Computed values

Measurements on MnO (Fm-3m) find a bulk modulus of 162 GPa (powder, static compression to 60 GPa). With r2SCAN+U, Reuss's bound at 300 K, we obtain for wurtzite MnO (P63mc) a Reuss bulk modulus at 300 K by r2SCAN+U of 114 GPa.
With r2SCAN+U, Reuss's bound at 300 K, we obtain for BeMnF4 (I41/amd) a Reuss bulk modulus at 300 K by r2SCAN+U of 94.1 GPa.